## Sc₂Mo₂C₃(001) slab [C2/m], slab thickness = 10.3 Å
DFT (r2SCAN) results
surface energy σ: 2.06 J/m^2

## LaFeSn₃ [I4mm], nickel-for-iron substitution, 1-in-5 replacement
PET-OMat-S (machine-learned potential) results
ΔE_sub: -0.74 eV

## AuCuSn₃ [P1̄], neutral antisite gold on the copper sublattice, 30-atom host supercell, chemical potentials taken from the elemental phases
hybrid DFT (HSE06) results
remark: doubtful: it includes the strain energy of another functional's geometry
energy of formation: -0.19 eV

## SrCoSi(100) slab [P4/nmm], slab thickness = 7.7 Å
hybrid DFT (HSE06) results
electronic density of states near the Fermi level (within about 0.2 eV): 0.678 states/eV per atom

## Al₇As₂Sb₅ [Cm], neutral vacancy on the aluminum sublattice (site 7 of 7), 42-atom supercell
DFT (r2SCAN) results
mean outward relaxation of the nearest neighbours around the defect: -0.265 angstrom
maximum atomic displacement in the host lattice: 0.284 angstrom

## lanthanum pentaphosphide (LaP₅) [P2₁/m]
DFT (PBEsol) results
remark: doubtful: this method may have relaxed the cell to another structure than the given one
a-axis lattice constant: 4.638 angstrom
b-axis lattice constant: 9.617 angstrom
cell length c: 5.640 angstrom
interaxial angle β in the conventional cell: 109.1 deg
expt.: a = 4.885, b = 9.673, c = 5.577 Å (diffraction, on the paper's own axes)

## Au5Sn [R32], Na substituting for Au (next to 10 Au and 2 Sn), 1 in 20
DFT (PBEsol) results
ΔE_sub: -0.54 eV

## Ti₄TaAl₅(110) slab [P2/m], slab thickness = 5.2 Å
DFT (r2SCAN) results
vacuum work function: 3.75 eV

## CrPd₈ [I4/mmm]
AM05 results
total magnetic moment per atom: 0.27 μ_B/atom

## PtNi₃Si₂ [P4mm], neutral vacancy on the nickel sublattice (13-fold site), 24-atom host supercell, chemical potentials taken from the elemental phases
DFT (r2SCAN) results
energy of formation: 1.13 eV

## Ir₂Sn₃(010) slab [C2/c], slab thickness = 12.0 Å
DFT (r2SCAN) results
surface energy σ: 1.11 J/m^2

## wurtzite MgSe [P63mc]
WC results
theoretical maximum gap around the Fermi energy: 2.471 eV
theoretical highest occupied to lowest unoccupied eigenvalue gap: 2.471 eV
expt.: MgSe (zincblende, F-43m): band gap = 4.0 eV

## La₃Pt₄Ge₂(001) slab [C2/m], slab thickness = 16.5 Å
DFT (PBEsol) results
vacuum work function: 3.62 eV

## ZnHg2SSe2 [Cmc21]
N12 results
bulk modulus: 54 GPa

## HfTaNb [P3m1], vanadium-for-niobium substitution, 1-in-9 replacement
HSEsol results
electronic density of states near the Fermi level (within about 0.4 eV): 0.961 states/eV per atom

## In2Al2Se3Te [Pm]
rev-vdW-DF2 results
V/N: 28.8 Å³/atom

## Sn5Ge7Si4 [P3m1], Al substituting for Sn (next to 3 Si and 1 Sn), 1 in 15
DFT (r2SCAN) results
remark: doubtful
net magnetic moment of the simulation cell (spin only): 0.333 Bohr magnetons
max. atomic spin moment ms: 0.029 Bohr magnetons

## Zr₃Al₂(100) slab [P4₂/mnm], slab thickness = 3.8 Å
DFT (r2SCAN) results
surface energy σ: 2.02 J/m^2

## Th3NpO4Se4 [I4mm]
DFT (r2SCAN) results
remark: doubtful
theoretical energy gap: 0.00 eV

## Ca₂Au₂PSb [P3m1], tellurium-for-antimony substitution, 1-in-9 replacement
DFT (PBEsol) results
remark: doubtful
electronic density of states near the Fermi level (within about 0.4 eV): 0.292 states/eV per atom

## CoC₄N₂H₄Cl₂, silicon-for-carbon substitution in a sheet, 1-in-8 replacement
DFT (PBEsol) results
remark: doubtful: the cell isn't fully relaxed
E_vac − E_CBM: 4.14 eV

## SrCa3Rh [P-1], (001) surface, 7.0 Å film
DFT (PBEsol) results
vacuum work function: 2.63 eV

## SrAu₂AgGe [Imm2]
v2-sregTM results
electronic density of states near the Fermi level (within about 0.2 eV): 0.432 states/eV per atom

## Ti₃Ag₃S₈ [R3̄m], neutral titanium interstitial, 28-atom host supercell, chemical potentials taken from the elemental phases
r2SCAN+D3(BJ)-ATM results
remark: doubtful: the cells may differ in a second way, such as a distortion that only some of them made, so their differences needn't come from the stated change
energy of formation: -3.21 eV

## Ca₂CdI₆ [P3̄1m], 2D form, 1 monolayer
DFT-LDA results
E_vac − E_CBM: 4.01 eV

## InCrO₃ [R3̄], neutral antisite indium on the chromium sublattice, 40-atom supercell
SCAN+rVV10 results
net magnetic moment of the simulation cell (spin only): 21 Bohr magnetons
max. atomic spin moment ms: 2.841 Bohr magnetons

## Cd₃HgSeS₃ [Amm2]
DFT (PBEsol) results
aggregate shear-wave velocity VS: 1.691 km/s
θD from elastic constants: 192.0 K

## Pt₂CuZn [P4/mmm], lithium-for-copper substitution, 1-in-8 replacement
OFR2 results
remark: doubtful: it includes the strain energy of another functional's geometry
ΔE_sub: -0.80 eV

## MnFe₂Ni [P4mm]
DFT (PBEsol) results
remark: doubtful
a-axis lattice constant: 2.432 angstrom
cell length c: 7.026 angstrom

## NaScP₂S₆ [Fdd2], germanium-for-phosphorus substitution, 25% Ge substitution
hybrid DFT (HSE06) results
remark: doubtful: a missing or small moment may come from starting with too little spin, or none
theoretical maximum gap around the Fermi energy: 3.107 eV
theoretical highest occupied to lowest unoccupied eigenvalue gap: 0.000 eV
net magnetic moment of the simulation cell (spin only): 0.000 Bohr magnetons
max. atomic spin moment ms: 0.000 Bohr magnetons

## Ca₃Pd₂Au(010) slab [Cmmm], slab thickness = 14.8 Å
MS-B86bl results
remark: doubtful
electronic density of states near the Fermi level (within about 0.2 eV): 0.360 states/eV per atom

## Ti₃Fe [C2/m]
DFT (r2SCAN) results
electronic density of states near the Fermi level (within about 0.4 eV): 0.903 states/eV per atom